Calculated properties

When MnP-type NiSi [Pnma] (under +4.5% shear between [100] and [001]) is calculated with MACE-MPA-0 (machine-learned potential), the strain energy Es is 9.863 meV/atom and the τ is 5.742 GPa.
We ran r2SCAN+D3(BJ) on MoO2 (molybdenum oxide) [Fm-3m] and found that its theoretical band gap Eg is 1.30 eV.
When InAl4P3As2 [R3m] ((0001)-plane biaxial strain: +1.6%) is calculated with PET-OMat-S (machine-learned potential), the volume is 23.5 Å³ per atom.
We ran DFT-PBE on ZnSiN2 [P3m1] (10 GPa) and found that its lattice parameter a is 3.014 Å, its c is 5.185 Å, its crystallographic density Dx is 4.947 g/cm3, its nearest-neighbor distance averaged over all atoms is 1.768 Å and its average nearest-neighbor distance at the 4-coordinate Zn site is 1.961 Å.
When SnSiC2 [R3m] ((0001)-plane biaxial strain: +2.4%) is calculated with DFT-PBEsol, the volume is 13.6 Å³ per atom.
We ran DFT-r2SCAN on Sn3SiS8 [Pmmm] (remark: doubtful: it includes the strain energy of another functional's geometry) and found that its formation energy from the elements is -0.29 eV atom⁻¹.
When LiCdSn [P63/mmc] is calculated with DFT-PBE, the average DOS within approximately ±0.2 eV of the Fermi level is 0.393 states/eV per atom.
We ran WC on Pt3NiGeSi3 [Pm] (at 12 GPa) and found that its theoretical band gap Eg is 0.00 eV.
We ran vdW-DF on CdZn3S3Se [P3m1] and found that its C13 is 28.58 GPa, its C33 is 97.50 GPa, its C44 is 19.93 GPa, its VRH Poisson's ratio is 0.295, its polycrystalline longitudinal sound velocity is 4.343 km s⁻¹ and its S-wave velocity of the polycrystalline material is 2.342 km s⁻¹.
When Ti4CN3 [R-3m] ((0001)-plane biaxial strain: -4.5%) is calculated with PET-OMAD-S (machine-learned potential), the strain energy Es is 63.67 meV/atom and the mean biaxial stress (tension positive) is -25.53 GPa.
When Mg4TiSiO8 [F-43m] is calculated with DFT-PBEsol, the low-frequency dielectric constant is 9.1.
When GdWC2 (gadolinium tungsten carbide) [Pnma] is calculated with PBE+U, the lattice parameter a is 5.774 Å, the lattice parameter b is 3.428 Å and the c is 10.85 Å.
When ZrN [Fm-3m] (on the lattice of TiN) is calculated with DFT-PBEsol, the K0 is 669 GPa. Experimentally, unstrained ZrN (cubic rocksalt, Fm-3m) has a bulk modulus of 249 GPa.
When Cd6S3SeTe2 [P3m1] is calculated with PET-OMAD-S (machine-learned potential), the volume is 28.3 Å³ per atom.
We ran HSE06@PBE on In3Al3P5As [Pmm2] and found that its theoretical lowest direct bandgap is 1.925 eV.
When K2Sr3La2O7 (potassium strontium lanthanum oxide) [Immm] is calculated with DFT-PBEsol, the largest O–ligand distance in the first coordination shell is 2.838 Å.
When GaTaC2 (gallium tantalum carbide) [P6_3mc] is calculated with RPBE, the volume is 13.9 Å³ per atom.
We ran DFT-PBE on TaO2Br [P42/mmc] (at 4.5 GPa) (remark: doubtful: the gap is so narrow that the bands may be crossed or inverted) and found that its theoretical lowest direct bandgap is 0.390 eV.
We ran GW (G₀W₀@PBE) on KInClBr [P4mm] (on the lattice of TlInClBr) and found that its theoretical band gap Eg is 3.97 eV.
When Al3SbAs2 [P3m1] (under +6.75% shear between [11-20] and [1-100]) is calculated with DFT-PBE (remark: without LO-TO splitting), the highest Γ-point phonon frequency is 358 1/cm.
We ran DFT-r2SCAN on Pb2TiMoO6 (lead titanium molybdenum oxide) [Fm-3m] (remark: doubtful) and found that its net magnetic moment μ is 0.20 μB per atom.
When FeNi9 intermetallic [P-6m2] is calculated with EAM (force field), the G_Hill is 67.22 GPa, the VRH Young's modulus is 175.7 GPa, the C11 is 284.3 GPa, the C12 is 139.6 GPa, the C13 is 72.47 GPa and the C33 is 246.4 GPa.
When TiO2-II [Pbcn] (uniaxially strained by +0.5% along [001]) is calculated with PBEsol0, the theoretical band gap Eg is 4.90 eV. In the lab, TiO2 (Pbcn) shows a band gap of 3.18 eV (powder, nanostructure, valence-loss EELS and UV-VIS diffuse reflectance).
When TaNb2P3 (tantalum niobium phosphide) [P-3m1] is calculated with DFT-PBE, the average DOS within approximately ±0.2 eV of the Fermi level is 0.690 states/eV per atom.